We ran DFT (r2SCAN) on hexagonal PtAs [P63/mmc, hexagonal] and found that its formation energy from the elements is -0.26 eV per atom. We ran r²SCAN+rVV10 on hexagonal TiIrGa [P63/mmc, hexagonal] and found that its formation energy from the elements is -0.76 eV per atom. We ran DFT (r2SCAN) on tetragonal Zn2Si3P4 [I41/amd, tetragonal] and found that its formation energy from the elements is -0.30 eV per atom. When SrSbS2Cl [Pnma] is calculated with r²SCAN+rVV10, the formation energy from the elements is -1.52 eV per atom. We ran DFT (r2SCAN) on trigonal Sr2ClF3 [P-3m1, trigonal] and found that its formation energy from the elements is -3.86 eV per atom. We ran r²SCAN+rVV10 on monoclinic In6Te2Se7 [Cm, monoclinic] and found that its formation energy from the elements is -0.61 eV per atom. We ran r²SCAN+rVV10 on monoclinic KSr2SbS4 [Cm, monoclinic] and found that its formation energy from the elements is -1.64 eV per atom. When BiSb [Fm-3m] is calculated with DFT (PBEsol), the formation energy from the elements is 0.02 eV per atom. We ran DFT (r2SCAN) on cubic sodium tetraselenophosphate [I-43m, cubic] and found that its formation energy from the elements is -0.91 eV per atom. We ran r²SCAN+rVV10 on rhombohedral cesium lead trifluoride (CsPbF3) [R3m, rhombohedral] and found that its formation energy from the elements is -2.52 eV per atom. We ran DFT (r2SCAN) on tetragonal SrHg3Ge [P4/nmm, tetragonal] and found that its formation energy from the elements is -0.30 eV per atom. When hexagonal Rb2LiSb [P63/mmc, hexagonal] is calculated with DFT (r2SCAN), the formation energy from the elements is -0.55 eV per atom. We ran r²SCAN+rVV10 on monoclinic Rb2TeS4 [C2/m, monoclinic] and found that its formation energy from the elements is -0.76 eV per atom. We ran r²SCAN+rVV10 on monoclinic Zn2B2O5 [Cm, monoclinic] and found that its formation energy from the elements is -2.16 eV per atom. When geikielite (magnesium metatitanate) [R-3, rhombohedral] (spin-restricted) is calculated with r²SCAN+rVV10, the formation energy from the elements is -3.29 eV per atom. Experiment gives MgTiO3 (R-3) a formation enthalpy of -1570 kJ/mol, or -3.26 eV/atom (298 K, Kubaschewski's thermochemical tables). When Rb2Na2BaP2 [R-3m] is calculated with DFT (r2SCAN), the formation energy from the elements is -0.59 eV per atom. When K5Ti3O6F5 [P21/m] (no spin) is calculated with r²SCAN+rVV10, the formation energy from the elements is -3.14 eV per atom. We ran r²SCAN+D4 on orthorhombic yttrium selenide fluoride (YSeF) [Pnma, orthorhombic] and found that its formation energy from the elements is -3.23 eV per atom. We ran hybrid DFT (HSE06) on MgHF [Cmmm] and found that its formation energy from the elements is -1.93 eV per atom. We ran vdW-DF-cx on AgBr [P-3m1] and found that its formation energy from the elements is -0.23 eV per atom. In the lab, AgBr (Fm-3m) shows a formation enthalpy of -100.37 kJ/mol (298 K). We ran r²SCAN+rVV10 on tetragonal Hf2TaTe2 [I4/mmm, tetragonal] and found that its formation energy from the elements is -0.64 eV per atom. When tetragonal Rb2HfPdAs2 [P-4m2, tetragonal] is calculated with r²SCAN+rVV10, the formation energy from the elements is -0.78 eV per atom. We ran DFT (r2SCAN) on BaSiN2 [P41212] and found that its formation energy from the elements is -1.26 eV per atom. When orthorhombic LiCa2Si3 [Fmmm, orthorhombic] is calculated with DFT (r2SCAN), the formation energy from the elements is -0.49 eV per atom. When rhombohedral AlSn2TaO6 [R3, rhombohedral] is calculated with hybrid DFT (HSE06), the formation energy from the elements is -2.31 eV per atom. When cubic Sr2GaSbO6 [Fm-3m, cubic] is calculated with hybrid DFT (HSE06), the formation energy from the elements is -2.27 eV per atom. When orthorhombic HfPtZn [Cmcm, orthorhombic] is calculated with DFT (r2SCAN), the formation energy from the elements is -0.91 eV per atom. We ran DFT (r2SCAN) on orthorhombic La2GaSiH3 [Amm2, orthorhombic] and found that its formation energy from the elements is -0.73 eV per atom. When monoclinic K2TaNbO6 [Cm, monoclinic] (spin-restricted) is calculated with DFT (r2SCAN), the formation energy from the elements is -2.85 eV per atom. When hexagonal aluminum trichloride (AlCl3) [P63/mmc, hexagonal] is calculated with r²SCAN+rVV10, the formation energy from the elements is -1.60 eV per atom. Measurements on AlCl3 (C2/m) find a formation enthalpy of -704.2 kJ/mol (298.15 K). When monoclinic Cs2LiBiO4 [P21/m, monoclinic] is calculated with DFT (r2SCAN), the formation energy from the elements is -1.45 eV per atom. When hexagonal YPd2Al3 [P6/mmm, hexagonal] is calculated with DFT (r2SCAN), the formation energy from the elements is -0.90 eV per atom.